According to DFT-r2SCAN, Al₃CaLa₂O₉ in #165 has a heat of formation of -3.36 eV atom⁻¹.
According to DFT-r2SCAN, the (10-14) surface of HfTaC2 in R-3m has a surface energy of 1.75 J/m2.
According to r²SCAN+rVV10, In₆NaSb₆ in #166 has a bulk modulus B of 41 GPa.
According to DFT-r2SCAN, inverse trirutile Cr2WO6 in P42/mnm has a bulk modulus B of 233 GPa.
At the r²SCAN+rVV10 level, Ta2WO8 in Cmcm shows a bulk modulus B of 165 GPa.
At the r²SCAN+rVV10 level, C₈KNa₇O₁₆ in #1 shows a volume per atom of 11.8 Å³/atom.
According to r²SCAN+U, AlLa₂MoO₆ in #14 has a highest magnetic moment on any atom of 1.68 μB, a magnetic polarization J of 0.00 T and an energetic preference for ferromagnetism over the lowest-lying alternative ordering of -4 meV per magnetic atom.
According to DFT-r2SCAN, La₃N₈Th₂Ti₂ in #12 has a heat of formation of -1.74 eV atom⁻¹.
At the RPA on RPBE's orbitals, for r²SCAN's lowest face level, δ-Al₃Pd₂ shows a RPA surface energy of 1.52 J/m2.
At the r²SCAN+rVV10 level, a (201)-oriented surface of AlBaMg₂Sb₃ in #12 shows a surface energy of 0.50 J/m2.
According to r²SCAN+rVV10, Ga₂HgP₄Sn in #82 has a volume per atom of 22.4 Å³/atom.
At the r²SCAN+rVV10 level, Cu₂HgSnTe₄ in #7 (NSP calculation) shows a volume per atom of 29.7 Å³/atom.
According to r²SCAN+rVV10, Nb₄Se₈Y in #194 (remark: the magnetic order is undecided) has a net spin moment of 0.04 Bohr magnetons per atom.
At the DFT-r2SCAN level, a (112)-oriented surface of Bi₂NiSm₅ in #140 shows a surface energy of 0.86 J/m2.
According to r²SCAN+rVV10, a (0001)-oriented surface of Ge₃Si₅ in #164 has a surface energy of 1.42 J/m2.
At the DFT-HSE06 level, MgRuSi in Fdd2 shows a calculated band gap of 0.70 eV.
According to DFT-r2SCAN, the (011) surface of Ti18O17N13 in Amm2 has a surface energy of 1.20 J/m2.
According to DFT-r2SCAN, Hf₇Li₈N₁₂ in #12 has a mass density of 8.60 g/cc and a cohesive energy per atom of 5.77 eV atom⁻¹.
At the the study of doping limits (r²SCAN, against HSE06's band edges) level, Cd₂O₁₂PdPtSm₄ in #2 shows a p-type Fermi-level pinning energy above the valence-band maximum of 0.73 eV, an upper limit of the Fermi level under n-type doping, measured down from the CBM of 1.02 eV and a min(n-type doping limit below CBM, p-type doping limit above VBM) of 0.73 eV.
At the DFT-r2SCAN level, BBe₂LiO₄ in #82 shows a volume per atom of 6.9 Å³/atom.
At the r²SCAN+U level, LiCrTiO4 in P4122 shows a bulk modulus B of 137 GPa.
At the r²SCAN+rVV10 level, BiNaO₄Ti in #57 shows a net spin moment of 0.00 Bohr magnetons per atom.
According to r²SCAN+rVV10, IInPb₂Te₂ in #71 has a mass density of 7.03 g/cc and a cohesive energy per atom of 3.02 eV atom⁻¹.
At the DFT-HSE06 level, Ga₈Se₉ in #156 shows a calculated minimum direct energy gap of 1.58 eV and a calculated band gap with SOC of 1.50 eV.
At the DFT-HSE06 level, Hg₁₀PbS₈TcTe₄ in #1 shows a calculated band gap of 0.57 eV.
According to DFT-HSE06, O₄SrTe in #60 has a calculated band gap of 4.37 eV.
According to DFT-r2SCAN, RbB4CN3 in Cmcm has a net spin moment of 0.00 Bohr magnetons per atom.
At the DFT-HSE06 level, Al₁₂CuLi₈Na₃O₂₄ in #1 shows a calculated band gap of 3.29 eV.
According to DFT-HSE06, β-CCuNS in #160 has a net spin moment of 0.00 Bohr magnetons per atom.
At the r²SCAN+rVV10 level, CuMg4O5 in I4/m shows a net spin moment of 0.00 Bohr magnetons per atom.
At the r²SCAN+rVV10 level, a (123)-oriented surface of AgAsLi₂S₄ in #82 (remark: perhaps lowered by a distortion) shows a surface energy of 0.54 J/m2.
At the r²SCAN+rVV10 level, L10 AgSbTe₂ shows a bulk modulus B of 60 GPa. As measured, AgSbTe2 (rocksalt (B1), disordered Ag/Sb, Fm-3m) has a bulk modulus of 45 GPa (powder, 300 K, high-pressure X-ray diffraction).